When alpha-Ti [P6_3/mmc, No. 194] is calculated with PBEsol (remark: without LO-TO splitting), the ω_max(Γ) is 192 cm⁻¹.
We ran MACE-MPA-0 (machine-learned potential) on cubic TiNbRu4 [F-43m, No. 216] and found that its wavenumber of the lowest-lying optical phonon at the Brillouin zone centre (negative if imaginary) is -69.69 cm⁻¹.
We ran PBE on ReO3-type ScF3 and found that its wavenumber of the lowest-lying optical phonon at the Brillouin zone centre (negative if imaginary) is 129.6 cm⁻¹.
We ran GFN1-xTB (tight binding) on Mo4S5Se3 [Pm] (+1.6% biaxial strain in the (001) plane, other dimensions held) and found that its CBM effective mass is 0.81 m_0.
When tetragonal BaNiS2 [P4/nmm, No. 129] (-2% uniaxial strain along [110]) is calculated with MS2 (remark: doubtful), the electronic density of states near the Fermi level (within about 0.2 eV) is 0.299 states/eV per atom.
We ran SevenNet-0 (machine-learned potential) on monoclinic TiSiP2O [Cc, No. 9] and found that its Hill shear modulus is 14.33 GPa, its aggregate Young's modulus Y (VRH) is 37.43 GPa, its ω_max(Γ) of the simulation cell is 743.9 cm⁻¹, its ν_H is 0.306, its aggregate compressional wave velocity V_P is 4.324 km s⁻¹ and its transverse acoustic velocity v_T in polycrystalline form is 2.285 km s⁻¹.
When tetragonal BaPbZrRuO6 [P4mm, No. 99] is calculated with PBE, the electronic density of states near the Fermi level (within about 0.2 eV) is 0.317 states/eV per atom, the DOS spin polarization near E_F is -81.16 % and the maximum spin magnetic moment on a single atom is 1.481 μ_B.
When rhombohedral NiCoSi4 [R-3m, No. 166] is calculated with LDA, the mean atomic volume is 12.5 Å^3/atom.
We ran mBJ on monoclinic KFeTe2 [C2/c, No. 15] and found that its magnetization M is 0.00 μB per atom.
When orthorhombic In3GaPSb3 [Pmm2, No. 25] (+1.5% biaxial strain in the (001) plane) is calculated with PBEsol+D3, the calculated band-gap energy is 0.00 eV.
In experiments on unstrained CdGa2Se4 (I-4), the electron mass is 0.14 m_e (single crystal, 13 K, analysis of measured exciton spectra). When defect chalcopyrite CdGa2Se4 (-3% biaxial strain in the (001) plane, other dimensions held) is calculated with LDA, the CBM effective mass is 0.13 m_0.
When B1 NbC is calculated with PBEsol, the electronic density of states near the Fermi level (within about 0.2 eV) is 0.360 states/eV per atom and the mean magnitude of the group velocity on the Fermi surface is 8.181 10⁵ m/s.
When RuPtGeSi [P21] is calculated with r2SCAN, the mean atomic volume is 14.0 Å^3/atom.
We ran rSCAN on a sheet of MgPbO2 (+1.5% biaxial strain in its plane) (remark: doubtful) and found that its CBM depth below vacuum is 1.69 eV.
We ran PBE on orthorhombic LaAg2 [Imma, No. 74] and found that its electronic density of states near the Fermi level (within about 0.2 eV) is 0.805 states/eV per atom.
We ran PET-OMAD-S (machine-learned potential) on GaAlN2 [R-3m] and found that its bulk modulus K is 253 GPa.